First-principles data

Crystal & Space group & System & Functional & Remark & Result & experimental value \\
\hline
Al2CO & P-4m2, No. 115 & - & PET-OMAD-S (machine-learned potential) & - & volume 11.0 Å³ per atom & - \\
ZnSiAs2 & R3m, No. 160 & -2% isotropic strain within the (11-20) plane & r²SCAN & - & calculated band gap 0.00 eV & unstrained ZnSiAs2 (chalcopyrite, I-42d): band gap = 1.7 eV (300 K, direct) \\
Ni-Cu-In compound Ni2CuIn & P4/mmm, No. 123 & - & GGA-PBEsol & - & volume 12.8 Å³ per atom & - \\
RbIBr2 & R-3m, No. 166 & - & MS1 & - & hole mass (harmonic mean over directions) 1.634 m_e & - \\
molybdenum gallium carbide Mo2GaC & C2/m, No. 12 & - & OFR2 & - & calculated band gap 0.00 eV & Mo2GaC (P63/mmc): band gap = 0 eV (a metal, no gap) \\
potassium thorium tin sulfide K2ThSnS4 & P2/m, No. 10 & - & HISS+SOC & - & volume 28.0 Å³ per atom & - \\
FeGa3 & P42/mnm & - & optB88-vdW & - & calculated band gap 0.47 eV & - \\
BSeCl & Amm2 & +2% uniaxial strain along [010], other dimensions held & EV93 & - & calculated band gap 2.16 eV & - \\
strontium silver antimonide SrAgSb & P63/mmc, No. 194 & - & LAK & doubtful: it includes the strain energy of another functional's geometry & formation energy -0.77 eV per atom & - \\
Ti3MoCN & Imm2, No. 44 & - & HISS & - & calculated band gap 0.00 eV & - \\
MgCd3STe3 & Pm, No. 6 & - & MACE-MPA-0 (machine-learned potential) & - & formation energy -0.62 eV per atom & - \\
copper indium aluminum sulfide Cu2InAlS4 & I-42m, No. 121 & uniaxial strain ∥ [001]: -3% & GGA-PBEsol & without LO-TO splitting & highest zone-center phonon 447 cm⁻¹ & - \\
scandium aluminum nitride Sc2AlN3 & P-3m1, No. 164 & - & rev-vdW-DF2 & - & calculated band gap 0.38 eV & - \\
ordered Mg0.75Cd0.25At2 & I-42m, No. 121 & - & rVV10 & - & electron effective mass 0.17 electron masses & - \\
PbSi6C7 & R3m, No. 160 & - & PET-OMAD-S (machine-learned potential) & - & lowest optical phonon at the zone centre (negative if imaginary) 58.80 cm⁻¹; mean lattice thermal conductivity at 300 K 119.2 W/(m K); lattice thermal conductivity across the c axis at 300 K 163.1 W/(m K); lattice thermal conductivity along the c axis at 300 K 31.54 W/(m K); mean lattice thermal conductivity at 300 K with a single isotope of each element 130.3 W/(m K) & - \\
InB3N4 & Pm, No. 6 & - & r²SCAN+SOC & doubtful: it includes the strain energy of another functional's geometry & formation energy -0.57 eV per atom & - \\
zinc oxide ZnO & P63mc, No. 186 & +1% (11-20) biaxial strain, out-of-plane dimension fixed & PET-MAD-S 1.6 (machine-learned potential) & - & lowest optical phonon at the zone centre (negative if imaginary) 30.75 cm⁻¹ & - \\
Mo-Cu compound MoCu2 & P4/mmm, No. 123 & - & HSE & - & density of states within about 0.2 eV of the Fermi level 0.620 states/eV per atom & - \\
AgIn3As2Te2 & P-4m2, No. 115 & - & SCAN+rVV10 & - & volume 30.4 Å³ per atom & - \\
B19 WIr & - & - & HISS & - & calculated band gap 0.00 eV & - \\
Sc2AsN & P4/mmm, No. 123 & - & r²SCAN & - & density 4.561 g/cm³; mean distance to the nearest neighbour 2.527 Å; mean distance from N to its 6 nearest neighbours 2.534 Å; mean distance from As to its 6 nearest neighbours 2.534 Å & - \\
BaHgAsH & P4/nmm, No. 129 & -1% isotropic strain within the (001) plane & HSE03 & - & volume 23.0 Å³ per atom & - \\
Sn3Pb3Si4Ge2 & Cm & - & SCAN & - & density of states within about 0.4 eV of the Fermi level 0.066 states/eV per atom & - \\
Al2PBi & I-42d, No. 122 & uniaxial strain ∥ [001]: -3% & r²SCAN & - & volume 25.3 Å³ per atom & - \\